Calculated properties

[MACE-MPA-0 (machine-learned potential)] ordered Si0.5Ge0.5O2 [I-4, tetragonal]: volume = 16 Å³ per atom
[MACE-MPA-0 (machine-learned potential)] Mn2CoMg [F-43m] (remark: not the ground state; without LO-TO splitting): highest zone-center phonon = 312 cm⁻¹
[r2SCAN] Mg2BeCd2HgTe6 [Pm]: calculated band gap = 1.5 eV
[WC] Ta2Co [I4/mcm, tetragonal], +2% (110) biaxial strain (remark: doubtful: the average over energy may be far from the value at the Fermi level itself, and can even change the other way): density of states within about 0.2 eV of the Fermi level = 0.888 states/eV per atom
[optPBE-vdW] Nb6CoRh [P-4m2, tetragonal]: density of states within about 0.4 eV of the Fermi level = 1.008 states/eV per atom
[PET-OMat-S (machine-learned potential)] Ti2Ag3 [P4/nmm]: formation energy = 0.0 eV per atom
[PET-OMat-S (machine-learned potential)] Eu2Pt6Si [C2/m, monoclinic] (remark: without LO-TO splitting): highest zone-center phonon = 386 cm⁻¹
[PBEsol] cinnabar cadmium telluride [P3121, trigonal], [11-20], [1-100] shear strain component = +1.5%: energy relative to the unstrained cell = 0.376 meV/atom, shear stress = 0.268 GPa
[PBEsol] BaAu2AlSn [P4/nmm, tetragonal]: formation energy = -0.6 eV per atom
[HSE06+D3] C4H12Si [Pnma, orthorhombic], at p = 6 GPa: longest distance from C to its first shell of neighbours = 1.086 Å, change in volume = -26.52 %
[HSE06] Zr5C4O [R-3m]: density of states within about 0.2 eV of the Fermi level = 0.249 states/eV per atom
[r2SCAN] Mg2ZrPbO6 [R3, rhombohedral], +3% (0001) biaxial strain (remark: doubtful): hole mass (harmonic mean over directions) = 1.317 m_e
[WC] Zn3Hg3S5Se [P1]: electron effective mass = 0.08 electron masses
[r2SCAN] xenotime-type lutetium arsenate: calculated band gap = 4.6 eV
[r2SCAN] UPdBi2 [P4/nmm, tetragonal]: formation energy = -0.4 eV per atom
[HSE06+D3] SrPtCl6 [R-3m, rhombohedral], lattice parameters set to SrPtBr6 values: calculated band gap = 3.4 eV
[PBEsol] In2VF6 [C2/m, monoclinic]: volume = 16 Å³ per atom
[r2SCAN] Mn2RuC6As6 [P-31m, trigonal] (remark: not the ground state): electron effective mass = 0.53 electron masses
[HSE06] Ti5WMn4 [P4/mmm, tetragonal]: formation energy = 0.5 eV per atom
[HSE12] B1 aluminum nitride, -1% [110] uniaxial strain: calculated smallest direct gap = 8.047 eV, hole mass (harmonic mean over directions) = 0.562 m_e, energy relative to the unstrained cell = 1.616 meV/atom, uniaxial stress, positive in tension = -6.331 GPa; vs measured: AlN (F-43m): smallest direct gap 5.93 eV (film, spectroscopic ellipsometry)
[AM05] V4WRu [P4/mmm, tetragonal]: density of states within about 0.2 eV of the Fermi level = 0.596 states/eV per atom
[r2SCAN] Al7P5As2 [I-4m2, tetragonal] (remark: doubtful): electron effective mass = 0.43 electron masses
[GFN1-xTB (tight binding)] B3P2As [Pmm2]: longitudinal speed of sound in a polycrystal = 9.407 km/s, transverse speed of sound in a polycrystal = 5.911 km/s, elastic Debye temperature = 838.5 K
[r2SCAN] Be2Hf [P6/mmm], +1.5% uniaxial strain along [11-20]: calculated band gap = 0.0 eV